Calculated properties

crystal  symmetry  case  method  remark  cell volume per atom [Å³/atom]  experimental value
Cd$_{4}$SnSe$_{2}$Te$_{3}$  #166  -  optPBE-vdW  -  28.0  -
RbKSrCr2O8  R3m  +4.5% biaxial strain in the (0001) plane  r²SCAN+rVV10  -  16.0  -
AuAg  #221  -  EAM (force field)  -  17.2  -
He  #225  -  HSE06+D3  doubtful: two programs disagree under rVV10  12.8  -
Na$_{2}$SnBr$_{4}$  #65  -  PET-OMat-S (machine-learned potential)  -  32.7  -
MgPb$_{3}$Sn$_{2}$S$_{6}$  #156  -  r2SCAN meta-GGA  -  24.4  -
Ba$_{2}$GeSe$_{4}$  #11  -  PET-OMAD-S (machine-learned potential)  -  30.1  volume = 30.72 Å³/atom (diffraction)
AgAu$_{2}$In  #36  -  SevenNet-0 (machine-learned potential)  doubtful: it relaxed to a cell whose proportions differ from the given one's by over 8%  19.7  -